Simulation summary

Calculations on BiSbSe$_{3}$ (R3m, no. 160) with PET-OMAD-S+D3(BJ) (machine-learned potential) yield a V/N of 25.7 Å³ per atom. Calculations on hcp Ni (P63/mmc) (at 4.5 GPa) with AM05 yield a V/N of 10.2 Å³ per atom. When Ni (Fm-3m) at ambient pressure is measured, the volume is 10.94 Å³/atom (diffraction). With PBEsol, we obtain for CuMo (P4/mmm, no. 123) a V/N of 13.3 Å³ per atom. With PBEsol, we obtain for AlGa$_{4}$InAs$_{6}$ (P3m1, no. 156) (-1.5% uniaxial strain along [0001]) an a-axis lattice constant of 4.051 Å, a unit cell dimension c of 19.74 Å, a ρ of 5.152 g/cm³, a mean nearest-neighbor separation of 2.453 Å, a distance from arsenic to the closest atom in its first coordination shell of 2.432 Å and a longest As–neighbour distance in the first coordination sphere of 2.605 Å.